Simulation summary

With rigid-ion Morse (force field), we obtain for two-layer pseudowollastonite (calcium metasilicate) (+2.4% strain along [001], no Poisson relaxation) a strain-induced change in total energy of 3.218 meV/atom and a uniaxial stress σ (positive in tension) of 3.117 GPa.

With DFT-PBEsol, we obtain for VFe4 (I4/mmm) (remark: doubtful) a volume of 11.2 A^3/atom.

Calculations on BaSr2CaPt (P4/mmm) with AM05 yield a lowest zone-center optical phonon frequency (negative if imaginary) of 36.63 1/cm.

Calculations on NaSe (sodium diselenide) (P63/mmc, #194) with DFT-r2SCAN yield a volume of 25.2 A^3/atom.

Calculations on RhNiCu2 (Fm-3m) with DFT-HSE06 yield a calculated E_gap of 0.00 eV.

With DFT (LDA), we obtain for Rb4KAgTe2H2 (I4/mmm, #139) a hole effective mass (harmonic mean over directions) of 0.455 mₑ.

With DFT-r2SCAN, we obtain for ScCo2Sn (Fm-3m, #225) (under biaxial strain of +3% in the (001) plane, other dimensions fixed) a mean nearest-neighbor separation of 2.729 Å, a shortest bond length from Sc to its first coordination sphere of 2.729 Å and a longest Sc bond length in the first coordination shell of 2.729 Å.

With r2SCAN+rVV10, we obtain for ZnAt2 (P-3m1, #164) an E_f of -0.62 eV/atom.

With DFT-PBEsol, we obtain for SrCaAuAg (F-43m, #216) a calculated E_gap of 0.00 eV.

With PET-OMat-S (machine-learned potential), we obtain for RuAu (P4/nmm, #129) a B_0 of 179 GPa.

With vdW-DF3-opt1, we obtain for Y2PTe (C2/m, #12) a volume of 25.2 A^3/atom.

With DFT-r2SCAN, we obtain for KNaO6At2 (R3, #146) an E_f of -1.03 eV/atom.

Calculations on BaHfN2 (I-42d, #122) with r2SCAN+D3(BJ) yield a hole effective mass (harmonic mean over directions) of 0.814 mₑ.

Calculations on PbHg2ZnTe4 (R3m) with DFT-PBEsol yield a calculated minimum direct energy gap of 0.371 eV.

With rVV10, we obtain for Bi4As2Se3 (P-3m1) (-2% uniaxial strain along [1-100]) a strain-induced change in total energy of 2.575 meV/atom and a uniaxial stress σ (positive in tension) of -1.407 GPa.

With r2SCAN+rVV10, we obtain for Mg2GeZnO4 (Pmm2, #25) a volume of 11.0 A^3/atom.

Calculations on PdAuIn2 (P4/mmm) (at 10 GPa) with DFT-r2SCAN yield a lowest zone-center optical phonon frequency (negative if imaginary) of 72.23 1/cm.

With DFT-r2SCAN, we obtain for Ba2Bi2O2Te3 (C2/m, #12) an average Bi nearest-neighbor distance of 2.106 Å.

Measurements on KOsF6 (R-3) find a volume of 15.14 Å³/atom (diffraction). With r2SCAN+D3(BJ), we obtain for KOsF6 (potassium hexafluoroosmate(V)) (R-3m, #166) a volume of 14.8 A^3/atom.

Calculations on B4P2AsSb (Pmm2, #25) (at 5 GPa) with DD-r2SCANH yield a calculated minimum direct energy gap of 1.422 eV.

With WC, we obtain for BaAu2Sn (R-3m, #166) a density of states within about 0.2 eV of the Fermi energy of 0.451 states/eV per atom and a Fermi-surface average of v_F of 6.989 10⁵ m/s.

Calculations on TiPt2 (Immm, #71) with HSEsol yield a lowest zone-center optical phonon frequency (negative if imaginary) of 95.84 1/cm.

With PET-OMAD-S (machine-learned potential), we obtain for CaMg3Si2 (Pn-3m, #224) a B_0 of 46 GPa.

Measurements on unstrained BAs (zinc blende, F-43m) find a highest zone-centre phonon of 697.7 cm⁻¹ (single crystal, Raman spectroscopy). With HISS, we obtain for c-boron arsenide (-1.5% strain applied along the [001] axis) (remark: without LO-TO splitting) a highest Γ-point phonon frequency of 749 1/cm.